At the r2SCAN level, BeSnGe₂P₄ [I4̄] shows a volume per atom of 20.7 Å³/atom.
According to HSE06+D3, CH₄N₂Se [Pmc2₁] has a volume per atom of 12.0 Å³/atom.
At the PET-MAD-S 1.6 (machine-learned potential) level, La₄CoAg₂ [C2/m] (under 6 GPa pressure) (remark: doubtful: it relaxed to a cell whose proportions differ from the given one's by over 8%) shows a volume per atom of 24.0 Å³/atom.
At the PBEsol level, MgTaAu₆ [P4/mmm] shows a volume per atom of 17.2 Å³/atom.
At the TM level, BaMnOsO₆ [P312] (parallel (FM) spin order) shows a volume per atom of 14.4 Å³/atom.
According to SevenNet-l3i5 (machine-learned potential), NaInCr₂O₈ [C2/m] has a volume per atom of 15.4 Å³/atom.
According to PBEsol, Pb₃Hg₂Se₂Te₃ [R3m] has a volume per atom of 28.8 Å³/atom.
At the PBEsol level, RuInF₆ [R3̄m] (remark: not the ground state; doubtful) shows a volume per atom of 15.3 Å³/atom.
At the PBEsol level, La₄WAs₂Te [P2/m] shows a volume per atom of 29.1 Å³/atom.
At the SevenNet-0 (machine-learned potential) level, ZnCuAl₄O₈ [F4̄3m] (under 4 GPa pressure) shows a volume per atom of 9.6 Å³/atom.
At the PET-OMAD-S (machine-learned potential) level, gamma-MoC [P-6m2] shows a volume per atom of 10.2 Å³/atom.
According to r2SCAN, HfTa2AlC3 [R3m] has a volume per atom of 12.4 Å³/atom.
At the r2SCAN level, kesterite-type Cu₂ZnSiS₄ shows a volume per atom of 18.0 Å³/atom. When Cu2ZnSiS4 (Pmn21) is measured, the volume is 18.26 Å³/atom (296 K, diffraction).
According to PBEsol, Ca2NiN2 [C2/m] (-1% uniaxial strain along [010]) has a volume per atom of 14.6 Å³/atom. Experiment gives unstrained Ca2NiN2 (I4/mmm) a volume of 15.56 Å³/atom (297 K, diffraction).
At the PET-OMat-S (machine-learned potential) level, B20 NiSi shows a volume per atom of 11.4 Å³/atom. In the lab, NiSi (Pnma) shows a volume of 12.15 Å³/atom (diffraction).
At the PBEsol level, InGa₃N₂As₂ [Cmm2] shows a volume per atom of 17.5 Å³/atom.
At the LDA level, MgTlAlTe4 [I-4] shows a volume per atom of 32.4 Å³/atom.
According to r2SCAN, SrPbSn₂O₆ [I4̄2m] (biaxial ε∥ = +3%, (100) plane) has a volume per atom of 13.9 Å³/atom.
According to r2SCAN, La3YIn4 [P4/mmm] (+4.5% uniaxial strain along [100]) has a volume per atom of 29.9 Å³/atom.
At the PBEsol+D3(BJ) level, Ag₇Ga₂ [P3̄m1] (uniaxial strain ε = +2% along [0001]) shows a volume per atom of 15.9 Å³/atom.
At the PET-OMat-S (machine-learned potential) level, W₄Ru₂CoCu [Amm2] shows a volume per atom of 14.4 Å³/atom.
At the PET-OMat-S (machine-learned potential) level, ZrGe₂ [P6₂22] shows a volume per atom of 18.5 Å³/atom. In experiments on ZrGe2 (Cmcm), the volume is 17.78 Å³/atom (diffraction).
According to BEEF-vdW, C₁₇H₁₅NO₄ [P1] (under 4.5 GPa pressure) has a volume per atom of 8.3 Å³/atom. Experimentally, C17H15NO4 (P1) at ambient pressure has a volume of 10.02 Å³/atom (293 K, diffraction).
According to r2SCAN, CaCdPH [P6₃mc] (biaxial ε∥ = -1%, (0001) plane) has a volume per atom of 18.9 Å³/atom.
According to HSE06, Cs₃RbK₂Bi₂ [P3m1] has a volume per atom of 53.1 Å³/atom.
According to r2SCAN+D3(BJ), C₆H₁₅N₃O₇ [P2₁] has a volume per atom of 8.4 Å³/atom. Measurements on it find a volume of 8.63 Å³/atom (98 K, diffraction).
At the WC level, Mg3LiCu2 [P4/mmm] shows a volume per atom of 16.6 Å³/atom.
At the PBEsol level, Zn₂GePbP₄ [I4̄] shows a volume per atom of 21.6 Å³/atom.
According to revTPSS, In₂GaAlN₄ [Amm2] has a volume per atom of 13.3 Å³/atom.
At the PBEsol level, BaCaSb [P4/nmm] shows a volume per atom of 35.7 Å³/atom.
At the rSCAN level, Hf₂OsAl₃ [P6₃/mmc] shows a volume per atom of 16.6 Å³/atom.
According to LDA, Ti2Co4Al3 [P-3m1] (remark: doubtful) has a volume per atom of 12.0 Å³/atom.